AlVO4 (P2/c)
functional: hybrid DFT (HSE06)
mass density: 4.346 g cm⁻³
average nearest-neighbor distance ⟨dNN⟩: 1.791 Å
lattice parameter a: 4.342 Å
lattice constant b: 5.344 Å
c: 4.674 Å
β (conventional cell): 90.06 °

W3MoN4 (P-6m2)
functional: PET-OMAD-S (machine-learned potential)
GH: 115.5 GPa
modulus of elasticity (Hill average): 312.4 GPa
single-crystal elastic constant C11: 527.7 GPa
single-crystal elastic constant C12: 220.4 GPa
single-crystal elastic constant C13: 281.5 GPa
single-crystal elastic constant C33: 575.6 GPa

β-gallium(II) sulfide (P63/mmc, no. 194), [1-100], [0001] shear strain component = +3.6%
functional: DSH
computed minimum direct energy gap: 3.301 eV
expt.: unstrained GaS (P63/mmc): smallest direct gap 2.79 eV (powder, diffuse reflectance)

WMoIrPt (Pmmm, no. 47)
functional: r2SCAN+rVV10
D(E) averaged from about 0.2 eV below to about 0.2 eV above EF: 0.541 states/eV per atom
average vF: 5.218 10⁵ m/s

Nb (Im-3m), +1.5% uniaxial strain along [001], other dimensions held
functional: hybrid DFT (HSE06)
computed bandgap: 0.0 eV
expt.: unstrained Nb (Im-3m): band gap 0 eV (a metal, no gap)

Sr2PtP (Amm2)
functional: DFT (r2SCAN)
atomic volume: 26 Å^3/atom

ZnSi (R-3m, no. 166), fixed ZnAl cell
functional: DFT-PBEsol
D(E) averaged from about 0.2 eV below to about 0.2 eV above EF: 0.386 states/eV per atom
isotropically averaged Drude plasma energy: 11.39 eV
unscreened plasma energy in the basal plane: 11.67 eV
c-axis Drude plasma frequency: 10.80 eV
direction-averaged ρλ: 5.533 10⁻¹⁶ Ω m²
ρλ perpendicular to the c-axis: 5.299 10⁻¹⁶ Ω m²

SnSiO4 (Cmmm, no. 65)
functional: N12
ΔHf: -2.1 eV per atom

calcium hydride (Fm-3m, no. 225)
functional: DFT (r2SCAN)
ΔHf: -0.6 eV per atom
expt.: CaH2 (Pnma): formation enthalpy -181 kJ/mol, or -0.627 eV/atom

HfZrCSe (R3m)
functional: hybrid DFT (HSE06)
atomic volume: 16 Å^3/atom

D022 niobium trialuminide, -0.8% biaxial strain parallel to (110)
functional: SCAN+rVV10
D(E) averaged from about 0.2 eV below to about 0.2 eV above EF: 0.141 states/eV per atom
E_strain: 2.273 meV atom⁻¹
direction-averaged in-plane stress σip (positive for tension): -2.830 GPa

ZrTiTe4 (P2/m), at 1.5 GPa
functional: r2SCAN+D3(BJ)
lattice parameter a: 6.466 Å
lattice constant b: 3.837 Å
c: 6.676 Å
mass density: 6.512 g cm⁻³
average nearest-neighbor distance ⟨dNN⟩: 2.790 Å
⟨d⟩ from the Zr site to its 6 NNs: 2.862 Å
expt.: ZrTiTe4 (P2/m): c = 6.55 Å (X-ray diffraction, on the paper's own axes)